At the CHGNet 0.3.0 (machine-learned potential) level, CuMnO2 (P-1, triclinic) (under 4.5 GPa pressure) shows a volume per atom of 11.5 Å3/atom. When CuMnO2 (C2/m) at ambient pressure is measured, the volume is 11.38 Å³/atom (diffraction).

At the PBEsol level, C15 HfNi2 (Fd-3m) shows a volume per atom of 13.3 Å3/atom. Experimentally, HfNi2 (Fd-3m) has a volume of 13.72 Å³/atom (diffraction).

At the PBEsol level, Si (C2/m, monoclinic) shows a volume per atom of 20.9 Å3/atom. Experimentally, Si (Fd-3m) has a volume of 20.02 Å³/atom (diffraction).

According to WC, sphalerite ZnTe (+1.5% equibiaxial strain in (110)) has a volume per atom of 29.3 Å3/atom. In experiments on unstrained ZnTe (F-43m), the volume is 28.08 Å³/atom (diffraction).

At the PET-OMAD-S (machine-learned potential) level, InGaPSb (Pm) shows a volume per atom of 26.7 Å3/atom.

At the LDA level, paraelectric LiNbO3 (under 5 GPa pressure) shows a volume per atom of 10.1 Å3/atom. When LiNbO3 (R-3c) at ambient pressure is measured, the volume is 10.29 Å³/atom (diffraction).

According to PBE, SiO2 (P6222, hexagonal) (+0.8% equibiaxial strain in (11-20)) has a volume per atom of 14.1 Å3/atom. As measured, unstrained SiO2 (P6222) has a volume of 13.23 Å³/atom (diffraction).

At the r²SCAN level, Ca2ZrTaO6 (P4/mmm) shows a volume per atom of 13.3 Å3/atom.